crystal	space group	system	theory	remark	volume [Å³ per atom]	experiment
Sc2O2S	P-3m1	-	DFT-LDA	-	13	Sc2O2S (P63/mmc): volume 13.43 Å³/atom (diffraction)
Au1 C1 Nb2	R3m	-	DFT (PBEsol)	-	15	-
Ge1 Mg1 O3	R32	-	PET-OMat-S (machine-learned potential)	-	10	Ge1 Mg1 O3 (C2/c): volume 10.88 Å³/atom (293 K, diffraction)
SrHfAu2	P4/mmm	-	HSE06 hybrid DFT	-	23	-
BaCaBeSb2	Cmc21	+0.8% biaxial strain in the (100) plane	HISS	-	30	-
wurtz-stannite Ag2ZnSiS4	-	-	DFT (PBEsol)	-	20	-
In1 Mn1 Pd2	Fm-3m	-	DFT (PBEsol)	-	16	-
Cu1 Mo1 Nb1 Ti1	F-43m	under biaxial strain of -1% in the (001) plane	DFT (PBEsol)	-	15	-
Pt1 Rh4	I4/m	-	r2SCAN meta-GGA	-	14	-
Bi1 Ni6 V1	P4/mmm	-	HISS	-	12	-
Cu2 Ge1 S3	Imm2	-1.5% uniaxial strain parallel to [010]	vdW-DF-cx	-	18	-
alpha-NaN3	-	-	PET-OMat-S (machine-learned potential)	-	15	-
C4 Ti4 Zr1	I4/m	-	DFT (PBEsol)	-	12	-
Al1 Co1 Mn2	F-43m	under biaxial strain of -1.5% in the (110) plane	r2SCAN meta-GGA	doubtful: the run may have ended in a false, metastable or unconverged electronic or spin state	13	-
HBr phase III	-	at p = 1 GPa	DFT-LDA	-	17	HBr (Cmc21) at ambient pressure: volume 23.36 Å³/atom (diffraction)
Ba1 Ni2 O7 Si2	I4/mmm	-	DFT (PBEsol)	not the ground state	10	-
Co1 Ni2	I4/mmm	under biaxial strain of -1% in the (001) plane	EAM (force field)	-	12	-
Co1 Mg2 Sc2	I4/mmm	-	MACE-MPA-0 (machine-learned potential)	-	20	-
Ga4AlAs2Sb3	Cm	-	r2SCAN meta-GGA	-	26	-
Cd3 S2 Te2 Zn1	R3m	-	PET-OMat-S (machine-learned potential)	-	29	-
Ti2GaGe3	Amm2	-	PET-OMAD-S (machine-learned potential)	-	16	-
Ba1 Mg2 S2 Se1	Immm	+1.5% uniaxial strain parallel to [001]	DFT-LDA	-	23	-
Au1 Cr2 Ni3 Pd2	Fmmm	-	SevenNet-0 (machine-learned potential)	-	13	-
CdPt5As	P4/mmm	-	r2SCAN meta-GGA	-	16	-